r²SCAN+rVV10 gives KPd2Se3 (space group R-3m) a formation energy of -0.68 eV/atom.

DFT (r2SCAN) gives TiNbS6 (space group Pm) a density of 3.54 g/cm³, an energy above competing phases of 14 meV/atom, a cohesive energy of 4.63 eV/atom and a states at Fermi level of 0.16 per eV per atom.

r²SCAN+rVV10, from the elastic constants predicts that EuTe2 (space group P4/nmm) has a longitudinal sound speed of a polycrystal of 3.24 km/s, a shear sound speed of a polycrystal of 1.75 km/s and a Debye temperature from the elastic constants of 181 K.

DFT (r2SCAN) predicts that Na2CO3 (space group C2/c) has a static dielectric constant of 5.0. In the lab, Na2CO3 (C2/m) shows a static permittivity of 8.4 (at 1 kHz).

DFT (r2SCAN) predicts that CaTaN2 (space group R-3m) has a formation energy of -1.42 eV/atom. Experimentally, it has a formation enthalpy of -643.7 kJ/mol (powder, high-temperature oxide melt drop solution calorimetry).

DFT (r2SCAN) gives BaTi2O5 (space group C2) a formation energy of -3.39 eV/atom.

hybrid DFT (HSE06) gives Be(OH)2 (space group P-3m1) a calculated least direct gap of 6.71 eV.

DFT (r2SCAN) predicts that EuGdAlO4 (space group I4mm) has a largest atomic moment of 6.81 μB, a magnetisation of 0.00 T and a size of the spin polarisation at Fermi level of 76 %.

DFT (r2SCAN) gives Pd2AgH2 (space group I4/mmm) a formation energy of -0.07 eV/atom.

DFT (r2SCAN) gives YPt2B (space group P6222) a volume of 16.3 Å³/atom.

DFT (r2SCAN) gives Li2Sn3 (space group P4/mmm) a width of the hyperbolic range of photon energy of 0.00 eV, a chroma C* of 2, a lightness L* of 93, a redness a* of -2, a yellowness b* of -1 and a least plasma energy over polarisations of 6.14 eV.

DFT (PBEsol) gives Zr2BBi (space group P6_3/mmc) a magnetic moment of 0.00 μB/atom.

DFT (r2SCAN) predicts that YZrTaO6 (space group Cc) (remark: or more) has a hole mass in the heaviest direction of 50 mₑ.

DD-r²SCANH with spin-orbit coupling gives PtP2H2 (space group Pbca) a calculated band gap of 1.96 eV.

r²SCAN+rVV10 predicts that Rb2SnO2 (space group P2_12_12_1) has a calculated Kane energy of the transition across the least direct gap of 1.39 eV.

DFT (r2SCAN) gives Ba3Ir4Ge4 (space group I-43m) a formation energy of -0.61 eV/atom.

DFT (PBE) predicts that Ti2FeNi (space group Fm-3m) has a calculated band gap of 0.00 eV.

DFT (r2SCAN) gives KAgH3 (space group Pm-3m) a magnetic moment of 0.00 μB/atom.

DFT (r2SCAN) gives HfTiN2 (space group I4_1/amd) a density of 9.91 g/cm³, an energy above competing phases of 39 meV/atom, a cohesive energy of 7.05 eV/atom and a states at Fermi level of 0.38 per eV per atom.

r²SCAN+rVV10 gives BaAg2Te2 (space group Pnma) a density of 6.80 g/cm³, an energy above competing phases of -23 meV/atom and a cohesive energy of 3.63 eV/atom.

optB86b-vdW gives Na2SnOTe (space group Immm) a magnetic moment of 0.00 μB/atom.

r²SCAN+rVV10 predicts that TiNiCu (space group I4mm) (element: Cu) has a field gradient Vzz at Cu of -1.70 10²¹ V/m², an asymmetry η of the gradient at Cu of 0.00, a quadrupole coupling of ⁶³Cu of 9.06 MHz and a quadrupole resonance frequency of ⁶³Cu of 4.53 MHz.

DFT (PBE) gives K2CoH5 (space group P4/mmm) a formation energy of -0.15 eV/atom.

r²SCAN, at 300 K with vibrations predicts that inverse Heusler Fe2CoSi (space group F-43m) has a volume at 300 K with vibrations by r2SCAN of 10.91 Å³ per atom.

linear response in r²SCAN predicts that Zr5Ge3 (space group P6_3/mcm) has an electron-phonon coupling λ of 0.27.

r²SCAN+rVV10 predicts that Bi3GaSe6 (space group C2) has a volume of 28.6 Å³/atom.

DFT (r2SCAN) gives PdAsH (space group Imma) a volume of 13.1 Å³/atom.

r²SCAN, for the best-conducting or the mean polarisation predicts that SnNbS2 (space group P63/mmc) has an energy of the lowest plasmon for the best-conducting or the mean polarisation of 3.99 eV.

DFT (r2SCAN) predicts that LiSr2AgSb2 (space group Pmmn) has a magnetic moment of 0.00 μB/atom.

DFT (r2SCAN) gives KTbTl4Pb2 (space group P4/mmm) a volume of 29.0 Å³/atom.

G0W0 from r²SCAN predicts that CdZr(BO3)2 (space group R-3) has a calculated excess of the least direct gap over the band gap by G0W0, before the exciton of 0.52 eV.

DFT (r2SCAN) gives CuScTe2 (space group P3m1) an electronic permittivity of 13.55, a lowest optical vibration at Γ of 69 cm⁻¹, a highest vibration at Γ, with the longitudinal shift of 247 cm⁻¹ and a mean frequency of the polar vibrations of 133 cm⁻¹.